When BaOs2B2 (I4/mmm) is calculated with r²SCAN, the cell volume per atom is 18.4 Å3/atom. We ran PBEsol on KSc4ZrOsIr3Au2 (P4mm) and found that its cell volume per atom is 18.3 Å3/atom. When MoO3 (Pnma) is measured, the volume is 12.68 Å³/atom (293 K, diffraction). When MoO3 (R3c) is calculated with r²SCAN, the cell volume per atom is 13.5 Å3/atom. When Rb5Mn2O8(O2)2 (P-1) is calculated with r²SCAN, the cell volume per atom is 17.3 Å3/atom. We ran r2SCANh on Ca8In2O11 (Cmcm) and found that its cell volume per atom is 13.4 Å3/atom. When Ni12O13 (C2/m) is calculated with r2SCAN+U+rVV10, the cell volume per atom is 9.2 Å3/atom. When Cd2O(SO4) (C2/c) is calculated with r²SCAN, the cell volume per atom is 13.8 Å3/atom. Experiment gives K2GeAs2 (Ibam) a volume of 30.58 Å³/atom (diffraction). When K2GeAs2 (Ibam) is calculated with r²SCAN, the cell volume per atom is 30.9 Å3/atom. We ran r²SCAN on K2Zn2O3 (P21/c) and found that its cell volume per atom is 14.8 Å3/atom. We ran r2SCAN+rVV10 on KBaGaC6 (P-3m1) and found that its cell volume per atom is 17.4 Å3/atom. We ran optB86b-vdW on In5O5(OH)Cl4 (P21/m) and found that its cell volume per atom is 18.2 Å3/atom. We ran r²SCAN on Cr2VBO6 (P-1) and found that its cell volume per atom is 9.3 Å3/atom. When MoFeP (Pnma) is calculated with r²SCAN, the cell volume per atom is 11.9 Å3/atom. When KBa4GaAs2Te3 (P21/c) is calculated with r2SCAN+rVV10, the cell volume per atom is 38.7 Å3/atom. Experimentally, WO3 (P21/c) has a volume of 13.22 Å³/atom (diffraction). When WO3 (R3c) is calculated with r²SCAN, the cell volume per atom is 13.5 Å3/atom. We ran r2SCAN+rVV10 on norbergite-type Al3BO6 and found that its cell volume per atom is 8.2 Å3/atom.